Calculated properties

Calculations on ZnNiZr$_6$ (space group Pm-3, no. 200) (+1.6% strain applied along the [111] axis) with DFT (PBEsol) yield a density of states within about 0.2 eV of the Fermi energy of 1.279 states/eV per atom, a strain energy of 0.633 meV per atom and a stress along the uniaxial loading direction (positive for tension) of 0.774 GPa.
With r2SCAN+D3(BJ), we obtain for stishovite (SiO2) (space group P42/mnm) a volume of 7.7 Å³/atom. Measurements on it find a volume of 7.77 Å³/atom (diffraction).
Calculations on LiScZn4Ge4 (space group P4mm) with DFT (PBE) yield a density of states within about 0.2 eV of the Fermi energy of 0.325 states/eV per atom.
Calculations on PtNi (space group P-6m2, no. 187) with DFT (PBE) yield a net spin moment of 0.52 μB/atom. As measured, Ni0.5Pt0.5 (alloy, Fm-3m) has a saturation moment per atom of 0.22 μB (average moment per atom).
Calculations on Ca3HfZr2O9 (space group Cmmm) with DFT (PBE) yield a volume of 14.1 Å³/atom.
With MACE-MPA-0 (machine-learned potential), we obtain for Zr$_2$PbBaO$_6$ (space group P4/mmm, no. 123) a formation energy per atom of -2.96 eV atom⁻¹.
Calculations on ordered Ga$_{0.5}$In$_{1.5}$O$_3$ (space group Pm, no. 6) (+1% strain applied along the [100] axis) with optB88-vdW yield a calculated energy gap of 0.85 eV.
With DFT (PBE), we obtain for ordered Ni$_2$In$_{1.5}$Al$_{1.5}$ (space group P2/m, no. 10) (+2.4% strain applied along the [100] axis) a density of states within about 0.2 eV of the Fermi energy of 0.307 states/eV per atom and a stress along the uniaxial loading direction (positive for tension) of 3.924 GPa.
With revPBE+D3(BJ), we obtain for SnSi7C8 (space group P3m1) an effective mass of electrons of 0.38 m_0.
With EAM (force field), we obtain for AlCuPt (space group P3m1, no. 156) (remark: doubtful: it relaxed to a cell whose proportions differ from the given one's by over 8%) a volume of 14.0 Å³/atom.
Calculations on anatase TiO$_2$ (space group I4$_1$/amd, no. 141) (-1% strain applied along the [110] axis) with GFN1-xTB (tight binding) yield a strain energy of 0.622 meV per atom and a stress along the uniaxial loading direction (positive for tension) of -1.934 GPa.
Calculations on InAlAsSb (space group Pmm2) (+1% biaxial strain in the (001) plane, other dimensions held) with DFT (PBE) (remark: without LO-TO splitting) yield a highest Γ-point phonon frequency of 310 cm-1.
Calculations on ZrTiSiGe (space group Pm) with PET-OMat-S (machine-learned potential) yield a formation energy per atom of -0.74 eV atom⁻¹.
With MACE-MPA-0 (machine-learned potential), we obtain for ordered CsSn$_{0.5}$Si$_{0.5}$O$_2$ (space group P-3m1, no. 164) a lowest optical phonon frequency at Γ (imaginary shown as negative) of -344.3 cm-1.
Calculations on InAuCs$_2$Cl$_6$ (space group Pmn2$_1$, no. 31) with PET-OMat-S (machine-learned potential) yield a volume of 33.6 Å³/atom.
Calculations on Cu$_2$NiCo$_2$ (space group Immm, no. 71) with DFT (PBEsol) yield a volume of 10.7 Å³/atom.